cubic AgCs2SbCl6 by optB88-vdW => formation energy -1.5 eV/atom
AuHf2 (I4/mmm, No. 139) by r2SCAN+rVV10 => formation energy -0.5 eV/atom
CsCl-type CsI (Pm-3m) by r²SCAN => formation energy -1.8 eV/atom; vs experiment: formation enthalpy = -347 kJ/mol, or -1.8 eV/atom (CsCl type)
MnPd (Pm-3m) by r2SCAN+rVV10 => formation energy -0.5 eV/atom
chalcopyrite ZnSnP2 (I-42d) by rVV10 => formation energy -0.2 eV/atom; vs experiment: formation enthalpy = -86.6 kJ/mol
CdBi2S4 (C2/m, No. 12) by r2SCAN+rVV10 => formation energy -0.6 eV/atom
C15 Pt2La (Fd-3m, No. 227) by r2SCAN+D3 => formation energy -1.2 eV/atom
α-ZrSi (Pnma) by LAK => formation energy -0.9 eV/atom; vs experiment: formation enthalpy = -37 kcal/mol (FeB type, 298 K)
CaF2 (Fm-3m, No. 225) by PET-OMat (a learned potential that was trained on PBE), at its own relaxed structure and not DFT's => formation energy -3.9 eV/atom; vs experiment: formation enthalpy = -4.198 eV/atom (298.15 K)
Ga2Sn2S5 (Pna21) by r2SCAN+D3 => formation energy -0.7 eV/atom
ScGdS3 (Pnma, No. 62) by RPBE => formation energy -1.9 eV/atom
Mn5Si3-type Y5Si3 by HSE06 => formation energy -0.8 eV/atom
α-IrV by BEEF-vdW, with its ensemble's spread => formation energy -0.5 eV/atom
delafossite CuGaO2 (R-3m) by r2SCAN+rVV10 => formation energy -1.6 eV/atom
BaTi5O11 (P21/c) by revPBE => formation energy -2.9 eV/atom
rock-salt HfN (Fm-3m) by r²SCAN => formation energy -1.9 eV/atom; vs experiment: formation enthalpy = -88.2 kcal/mol (B1, 298 K)
α-SrSiO3 by B3LYP => formation energy -3.3 eV/atom; vs experiment: formation enthalpy = -1633.9 kJ/mol (298 K)
beta-alumina (Al11NaO17) by vdW-DF3-opt2 => formation energy -3.2 eV/atom
rock salt CaTe (Fm-3m, No. 225) by PBE0 => formation energy -1.9 eV/atom; vs experiment: formation enthalpy = -263.6 kJ/mol (B1, 298.15 K)
InP by PBE => formation energy -0.2 eV/atom; vs experiment: formation enthalpy = -88.7 kJ/mol (298 K)
calcite-type CoCO3, r2SCAN+U relaxed structure by RPA (remark: from ferromagnetic hcp Co and O₂ molecules) => formation energy -1.4 eV/atom; vs experiment: formation enthalpy = -713 kJ/mol (298 K)
beta-NaFeO2-type ZnGeN2 by revTPSS => formation energy -0.2 eV/atom
CeNi2Al3 (P6/mmm) by revTPSS => formation energy -0.6 eV/atom
CdCl2-type NiCl2 by optB86b-vdW => formation energy -0.8 eV/atom; vs experiment: formation enthalpy = -305.33 kJ/mol (298.15 K)
Zn2MoO7Se (P2_1, No. 4) by HSE06 => formation energy -1.5 eV/atom
Cs2SnI6 (Fm-3m) by HSE06, corrected for spin-orbit coupling => formation energy -1.0 eV/atom
TbB2 (P6/mmm, No. 191) by PET-OMat (a learned potential that was trained on PBE), at its own relaxed structure and not DFT's => formation energy -0.5 eV/atom
In2Li2SiSe6 (Cc, No. 9) by r²SCAN => formation energy -0.9 eV/atom
α-WCl6 by PBE => formation energy -0.9 eV/atom; vs experiment: formation enthalpy = -593.7 kJ/mol (298.15 K)
InPS4 (I-4, No. 82) by B3LYP => formation energy -0.4 eV/atom
Ni2SiO4 spinel by PBE => formation energy -1.5 eV/atom; vs experiment: formation enthalpy = -1390 kJ/mol (powder, 298.15 K)
tetragonal Fe2B by MACE-MPA-0 (a learned potential that was trained on PBE), at its own relaxed structure and not DFT's => formation energy -0.3 eV/atom; vs experiment: formation enthalpy = -17 kcal/mol, or -0.246 eV/atom (298 K)